Simulation summary

[GGA-PBEsol] rhombohedral Pt3IrAl4 (R3), +2% axial strain in the [0001] direction: cell parameter a = 6.837 Å, c-axis lattice parameter = 8.544 Å, mass per unit volume = 12.75 g/cc, average nearest-neighbor distance = 2.573 Å, shortest Pt–X distance (X in the first shell) = 2.572 Å, maximum first-shell Pt–neighbour separation r_max = 3.054 Å
[GGA-PBE] hexagonal TiFe6Ge6 (P6/mmm): cell parameter a = 5.023 Å, c-axis lattice parameter = 8.055 Å [lab value: a = 5.024, c = 8.01 Å (Fe3Mn4Ge6 type, polycrystal, X-ray diffraction)]
[PBE+D3(BJ)] tetragonal lutetium oxyiodide (LuOI) (P4/nmm): cell parameter a = 3.855 Å, c-axis lattice parameter = 9.080 Å, mass per unit volume = 7.824 g/cc, average nearest-neighbor distance = 2.577 Å, shortest I–X distance (X in the first shell) = 3.310 Å, maximum first-shell I–neighbour separation r_max = 4.174 Å [lab value: a = 3.858, c = 9.189 Å]
[r²SCAN] tetragonal manganese dioxide (MnO2) (P4_2nm), at 8 gigapascals: cell parameter a = 4.341 Å, c-axis lattice parameter = 2.837 Å, mass per unit volume = 5.401 g/cc, average nearest-neighbor distance = 1.846 Å, shortest Mn–X distance (X in the first shell) = 1.846 Å, maximum first-shell Mn–neighbour separation r_max = 1.870 Å [lab value: MnO2 (phase not stated) at ambient pressure: density 5.118 g/cm³ (298 K)]
[GGA-PBEsol] tetragonal Pb2HfSnO6 (P4/m): cell parameter a = 5.716 Å, c-axis lattice parameter = 4.161 Å, mass per unit volume = 9.862 g/cc, average nearest-neighbor distance = 2.175 Å, shortest O–X distance (X in the first shell) = 2.047 Å, maximum first-shell O–neighbour separation r_max = 2.081 Å
[GGA-PBEsol] rhombohedral ordered Hf0.5Zr0.25Ti0.25O2 (R3m): cell parameter a = 3.535 Å, c-axis lattice parameter = 34.16 Å, mass per unit volume = 8.409 g/cc, average nearest-neighbor distance = 2.122 Å
[r²SCAN] monoclinic TiNb2TaO8 (Pm): cell parameter a = 4.828 Å, cell parameter along the b axis = 2.956 Å, c-axis lattice parameter = 9.689 Å, mass per unit volume = 6.516 g/cc, average nearest-neighbor distance = 1.969 Å, angle β between the conventional lattice vectors a and c = 90.80 deg
[LDA] monoclinic Ti3NiSi4 (Pm), +1.5% axial strain in the [010] direction: cell parameter a = 4.911 Å, cell parameter along the b axis = 3.875 Å, c-axis lattice parameter = 5.827 Å, mass per unit volume = 4.843 g/cc, average nearest-neighbor distance = 2.416 Å, shortest Ni–X distance (X in the first shell) = 2.266 Å